Simulation summary

At the r2SCAN+U level, manganese oxide (Mn2O3) in #43 shows a largest atomic moment of 3.36 μB, a magnetisation of 1.84 T and a lead of parallel spins over the best other order of 14 meV per magnetic atom. In experiments on Mn2O3 (Pbca), the ordered moment is 3.5 μB (for Mn, 2 K, neutron powder diffraction).

At the r2SCAN level, AgTaSe3 in Cmcm shows a volume of 21.4 Å³/atom.

According to GW (G₀W₀@r2SCAN), cubic perovskite CsCaBr3 in Pm-3m (start: r²SCAN) has a theoretical band gap of 7.29 eV.

At the PBEsol level, Li2CaSiO4 in I-42m shows a volume of 10.2 Å³/atom. As measured, it has a volume of 10.33 Å³/atom (diffraction).